Computed values

## α-Sr2VO4 (I4/mmm), (001) surface, 19.2 Å film
PBE results
mean distance to the nearest neighbour: 2.120 Å
distance between the film's outermost nuclei: 16.73 Å
shortest distance between two atoms: 1.913 Å

## CoFe (Cmmm), (010) surface, 8.0 Å film
LDA results
magnetic moment: 2.15 μB/atom

## TaMo, (100)-cut slab, approximately 10 Å thick, with W on the outermost Ta sites
vdW-DF-cx results
remark: doubtful
spin polarisation near the Fermi level: -7.79 %
largest spin moment on one atom: 0.387 μB

## Mg2SnGeO6 (R3, No. 146), neutral Sn vacancy (VSn), supercell size: 40 atoms
PBE results
net spin moment of the cell: 4 μB
largest spin moment on one atom: 0.506 μB

## ScSbTe3 (P2/m)
PBE+D3(BJ) results
shear modulus (Hill average): 21.86 GPa
Young's modulus (Hill average): 54.06 GPa
highest zone-centre vibration of the computed cell: 232.3 cm⁻¹

## CsRb3Br2I2 (I4mm, No. 107)
PET-OMat-S (machine-learned potential) results
transverse speed of sound in a polycrystal: 1.095 km/s
elastic Debye temperature: 104.6 K

## antifluorite Ir2P(111), 12.9 Å slab
r²SCAN+rVV10 results
density of states within about 0.2 eV of the Fermi level: 0.357 states/eV per atom

## InGaZnO4(11-20) (R3m, No. 160), 8.3 Å slab
PBEsol results
mean distance to the nearest neighbour: 1.946 Å
distance between the film's outermost nuclei: 6.840 Å
shortest distance between two atoms: 1.849 Å

## Hf2CO (R-3m, No. 166), neutral interstitial N atom (N(i)), 28-atom host supercell, chemical potentials taken from the elemental phases
MACE-MPA-0 (machine-learned potential) results
formation energy: -1.37 eV

## C54 TiSi2(010) (Fddd, No. 70), 6.1 Å slab
PET-MAD-S 1.6 (machine-learned potential) results
surface energy: 1.99 J/m2

## Ga2TeSe (P63mc, No. 186), two-dimensional structure, 3L
LDA results
remark: doubtful
electron affinity: 4.93 eV

## GaBP2(100) (P-4m2, No. 115), 12.3 Å slab
r²SCAN+rVV10 results
remark: doubtful: so small a gap may close between the k-points
calculated band gap: 0.06 eV

## PtHgPb4(100) (I422, No. 97), 7.6 Å slab
PBE results
mean distance to the nearest neighbour: 2.891 Å
distance between the film's outermost nuclei: 5.405 Å
shortest distance between two atoms: 2.824 Å

## WMo3S8 (Pmm2, No. 25), Ta-on-Mo substitution (TaMo) (site 3 of 3), 1 in every 6 substituted
PBE results
remark: doubtful: it includes the strain energy of another functional's geometry
substitution energy: -0.70 eV

## zinc-blende GaP (F-43m), (110) surface, 13.6 Å film
SevenNet-0 (machine-learned potential) results
surface energy: 0.69 J/m2
measured: surface energy = 0.94 J/m² ((110) face, fracture energy, fracture experiments)

## cubic BaCl2, Y-on-Ba substitution (YBa), 1 in every 8 substituted
r2SCAN results
lattice constant a: 7.249 Å
mean distance from the doped site to its 8 nearest neighbours: 2.983 Å
change in volume per atom: -3.393 %

## TiO2-II(100) (Pbcn, No. 60), 9.1 Å slab
HSEsol results
electron affinity: 4.99 eV
measured: TiO2 (phase not stated): electron affinity = 4.2 eV (approximate, solar cell photoanode)

## zinc-blende InSb (F-43m, No. 216)
MACE-MPA-0+D3(BJ) (machine-learned potential) results
volume: 34.8 Å³/atom
measured: volume = 33.98 Å³/atom (diffraction)

## Mg2GeSiN4 (P21), neutral Mg vacancy (site 2 of 2), 32-atom cell, from the pure elements
PET-OMat-S (machine-learned potential) results
formation energy: 6.16 eV

## In2GaAs3(11-20) (P3m1, No. 156), 8.4 Å slab
HSE06 results
calculated band gap: 1.64 eV

## Cs2CdPbF6 (Fm-3m, No. 225), neutral Cs vacancy (VCs), 40-atom host supercell, chemical potentials taken from the elemental phases
r2SCAN results
remark: doubtful: it includes the strain energy of another functional's geometry
formation energy: 4.96 eV

## NbWReS6 (Cm, No. 8)
MACE-MPA-0+D3(BJ) (machine-learned potential) results
formation energy: -0.90 eV/atom

## Au3Li(111) (Pm-3m, No. 221), 6.9 Å slab
PBE results
work function: 4.31 eV

## Sc6AlInN8 (Cm)
PET-MAD-S 1.6 (machine-learned potential) results
shear modulus (Hill average): 151.7 GPa
Young's modulus (Hill average): 363.7 GPa
highest zone-centre vibration of the computed cell: 694.7 cm⁻¹
energy of mixing from Sc3InN4 and Sc3AlN4 in the C2/m structure: -0.584 meV/atom
Poisson's ratio (Hill average): 0.199
longitudinal speed of sound in a polycrystal: 9.073 km/s

## W4Mo3 (I4/mmm, No. 139), neutral W vacancy (VW) (next to 4 Mo and 4 W), supercell size: 35 atoms
r²SCAN+SOC results
density of states within about 0.4 eV of the Fermi level: 0.502 states/eV per atom

## L21 MgNi2Sn(110), 4.4 Å slab
revPBE results
density of states within about 0.2 eV of the Fermi level: 0.609 states/eV per atom

## HfZrZn (I4mm, No. 107)
MACE-MPA-0 (machine-learned potential) results
lowest optical phonon at the zone centre (negative if imaginary): 118.3 cm⁻¹

## CoPtGeSi(001) (P21, No. 4), 11.0 Å slab
PBEsol results
surface energy: 1.10 J/m2

## zinc-blende SiGe
PBEsol results
calculated widest gap near the Fermi level: 0.470 eV
calculated gap between filled and empty levels: 0.470 eV
measured: Si0.5Ge0.5 (alloy, amorphous): optical gap = 1.45 eV (film, hydrogenated a-Si,Ge:H, about 50 at.% Ge, glow discharge, Tauc plot)

## Al2Cu (C2/m, No. 12)
PET-MAD-S 1.6 (machine-learned potential) results
volume: 14.2 Å³/atom
measured: Al2Cu (I4/mcm): volume = 14.96 Å³/atom (diffraction)

## YAlO3 (Imma, No. 74), Cd-on-Y substitution (CdY), 1 in every 8 substituted
PBEsol results
substitution energy: 8.18 eV

## MgZn4SeTe4(100) (Imm2, No. 44), 6.5 Å slab
PBEsol results
remark: doubtful: it includes the strain energy of another functional's geometry
surface energy: 0.42 J/m2